rev-vdW-DF2 gives an Ir_Nb center in Ba2LaNbO6 (barium lanthanum niobium oxide) (C2/m, no. 12) (1 in 4) (remark: doubtful) a computed largest energy gap near the Fermi level of 1.637 eV.
DD-RSH-CAM predicts that Pt substituting for Zr in ZrSe3 (P21/m) (12.5% Pt) has a computed largest energy gap near the Fermi level of 1.040 eV and a computed E_gap (HOMO-LUMO) of 1.040 eV. In experiments on undoped ZrSe3 (ZrSe3 type, P21/m), the optical gap is 1.25 eV.
DD-RSH-CAM predicts that ilmenite CdSnO3 (R-3, no. 148) has a computed largest energy gap near the Fermi level of 4.024 eV and a computed E_gap (HOMO-LUMO) of 4.024 eV. Measurements on it find a band gap of 3.07 eV (ilmenite).
r2SCAN+D4 predicts that In6P3As2Sb (P1) has a computed largest energy gap near the Fermi level of 0.420 eV and a computed E_gap (HOMO-LUMO) of 0.420 eV.
GGA-PBEsol predicts that a W_Fe center (site 2 of 2) in β-FeSi2 (1 in 8) has a computed largest energy gap near the Fermi level of 0.388 eV and a computed E_gap (HOMO-LUMO) of 0.388 eV. Measurements on undoped FeSi2 (beta (orthorhombic), Cmce) find a band gap of 0.81 eV (single crystal, 70 K, optical transmission).
DD-r2SCANH gives a neutral P-on-Ga antisite (site 4 of 4) in Ga6N5P (R3) (24-atom cell) a computed largest energy gap near the Fermi level of 1.569 eV and a computed E_gap (HOMO-LUMO) of 1.569 eV.
HSE06 gives rutile TiO2 (P42/mnm, no. 136) a computed largest energy gap near the Fermi level of 3.441 eV and a computed E_gap (HOMO-LUMO) of 3.441 eV. In experiments on it, the band gap is 3.03 eV (rutile, bulk).
HSE06 predicts that a S_Se center in wurtzite MgSe (4.17% S) has a computed largest energy gap near the Fermi level of 3.636 eV and a computed E_gap (HOMO-LUMO) of 3.636 eV. When undoped MgSe (zincblende, F-43m) is measured, the band gap is 4.0 eV.
GGA-PBEsol gives N substituting for S in Rb2Cu2STe (Amm2) (1 in 6) (remark: doubtful) a computed largest energy gap near the Fermi level of 0.943 eV.
HSE06 predicts that a V_Ga (q = 0) center (site 3 of 4) in As2 Ga7 Sb5 (I-4m2, no. 119) (28-atom cell) has a computed largest energy gap near the Fermi level of 0.367 eV and a computed E_gap (HOMO-LUMO) of 0.000 eV.
r2SCAN+SOC gives Cu2GaAlTe4 (copper gallium aluminum telluride) (I-42m, no. 121) a computed largest energy gap near the Fermi level of 0.342 eV and a computed E_gap (HOMO-LUMO) of 0.342 eV. Measurements on Cu2GaAlTe4 (alloy, I-42d) find a band gap of 1.65 eV (film, optical absorption).
r2SCAN+rVV10 predicts that Ti substituting for Sc (site 2 of 2) in YSc2GaN4 (Pm) (1 in 8) has a computed largest energy gap near the Fermi level of 1.774 eV and a computed E_gap (HOMO-LUMO) of 0.000 eV.
r²SCAN predicts that an O_i (q = 0) center in Na2 O3 S1 (P-3, no. 147) (36-atom cell) has a computed largest energy gap near the Fermi level of 5.557 eV and a computed E_gap (HOMO-LUMO) of 5.557 eV.
HSE06 predicts that a S_P center (site 3 of 3) in Cu1 P3 Si2 (Cc, no. 9) (1 in 18) has a computed largest energy gap near the Fermi level of 0.898 eV and a computed E_gap (HOMO-LUMO) of 0.000 eV.
HSE06 predicts that a neutral Cl vacancy in AcOCl (P4/nmm) (24-atom cell) has a computed largest energy gap near the Fermi level of 3.830 eV, a computed E_gap (HOMO-LUMO) of 1.006 eV, a net spin magnetic moment per cell of 1 μ_B and a largest single-site spin moment (m_max) of 0.026 μ_B.
ωB97X gives Cd7 Hg1 Se7 Te1 (Cm, no. 8) a computed largest energy gap near the Fermi level of 5.017 eV and a computed E_gap (HOMO-LUMO) of 5.017 eV.
DSH predicts that Pt substituting for Sc in wolframite-type ScTaO4 (P2/c) (12.5% Pt) has a computed largest energy gap near the Fermi level of 3.301 eV, a computed E_gap (HOMO-LUMO) of 3.301 eV, a net spin magnetic moment per cell of 1 μ_B and a largest single-site spin moment (m_max) of 0.633 μ_B.
MS0 gives an Al_Zn center in F1 H1 O1 Zn1 (Pnma, no. 62) (1 in 8) a computed largest energy gap near the Fermi level of 3.002 eV and a computed E_gap (HOMO-LUMO) of 0.000 eV. Experimentally, undoped F1 H1 O1 Zn1 (Pna21) has an optical gap of 3.6 eV (298 K, direct transition assumed, UV-Vis Tauc plot).
GGA-PBEsol gives a neutral Al vacancy (site 3 of 3) in YSc3Al3N7 (Cm) (42-atom cell) (remark: doubtful: the moment doesn't fit the electron count, so bands are partly filled on this k-mesh) a computed largest energy gap near the Fermi level of 0.615 eV and a computed E_gap (HOMO-LUMO) of 0.000 eV.
LDA predicts that Rb substituting for Cs in Cs2PtSSe (Imm2) (6.25% Rb) has a computed largest energy gap near the Fermi level of 0.895 eV and a computed E_gap (HOMO-LUMO) of 0.895 eV.
r2SCAN+D3(BJ) predicts that a V_K (q = 0) center in RbK2Ag3Sb2 (rubidium potassium silver antimonide) (R-3m, no. 166) (32-atom cell) has a computed largest energy gap near the Fermi level of 1.379 eV and a computed E_gap (HOMO-LUMO) of 0.000 eV.
r2SCAN+rVV10 gives a V_Br (q = 0) center in Br4 Cl2 Mn1 Tl2 (I4/mmm, no. 139) (36-atom cell) a computed largest energy gap near the Fermi level of 0.211 eV and a computed E_gap (HOMO-LUMO) of 0.211 eV.
HSE06 gives cooperite (PtS) a computed largest energy gap near the Fermi level of 1.707 eV and a computed E_gap (HOMO-LUMO) of 1.707 eV. When it is measured, the band gap is 0.64 eV (tetragonal, B17, polycrystal, thermal gap, p-type).
r2SCAN+D4 predicts that a neutral Zn vacancy in Zn2In3AlO8 (R-3m) (28-atom cell) (remark: doubtful) has a computed largest energy gap near the Fermi level of 1.905 eV.
r²SCAN predicts that a Si_Ga center (site 2 of 3) in Al5 As7 Ga3 Sb1 (Cm, no. 8) (1 in 6) has a computed largest energy gap near the Fermi level of 1.106 eV and a computed E_gap (HOMO-LUMO) of 0.000 eV.
DD-r2SCANH predicts that a H_i (q = 0) center in Al2 Ga6 N1 P7 (Pm, no. 6) (32-atom cell) (remark: doubtful: a hybrid seldom loses a moment, so this one has probably kept a false state from its start) has a computed largest energy gap near the Fermi level of 1.196 eV, a computed E_gap (HOMO-LUMO) of 0.000 eV, a net spin magnetic moment per cell of 0.000 μ_B and a largest single-site spin moment (m_max) of 0.000 μ_B.
N12-SX predicts that a P_Sb center (site 2 of 4) in ordered AlAs0.375Sb0.625 (Pm, no. 6) (1 in 20) has a computed largest energy gap near the Fermi level of 1.462 eV and a computed E_gap (HOMO-LUMO) of 1.462 eV.
HSE06 gives an Ag_Hg center in CuHgF5 (copper mercury fluoride) (C2/m, no. 12) (1 in 4) a computed largest energy gap near the Fermi level of 2.199 eV, a computed E_gap (HOMO-LUMO) of 2.199 eV, a net spin magnetic moment per cell of 1 μ_B and a largest single-site spin moment (m_max) of 1.287 μ_B.
rVV10 predicts that MgTe (magnesium telluride) (R-3m, no. 166) has a computed largest energy gap near the Fermi level of 1.789 eV and a computed E_gap (HOMO-LUMO) of 1.789 eV. Experimentally, MgTe (F-43m) has a band gap of 3.5 eV (quoted in the Experimental column of Table 1).
SOGGA11-X gives a Pb_Si center in ZrFe2Si (zirconium iron silicide) (Fm-3m, no. 225) (1 in 8) a computed largest energy gap near the Fermi level of 3.887 eV and a computed E_gap (HOMO-LUMO) of 3.887 eV.
HSE06 predicts that a Ba_La center in La2Sn2O7 pyrochlore (1 in 8) has a computed largest energy gap near the Fermi level of 4.101 eV, a computed E_gap (HOMO-LUMO) of 0.000 eV and a largest single-site spin moment (m_max) of 0.072 μ_B. In experiments on undoped La2Sn2O7 (pyrochlore, Fd-3m), the band gap is 4.3 eV.
optB88-vdW predicts that Pb5SnS4Se2 (Pm) has a computed largest energy gap near the Fermi level of 0.377 eV and a computed E_gap (HOMO-LUMO) of 0.377 eV.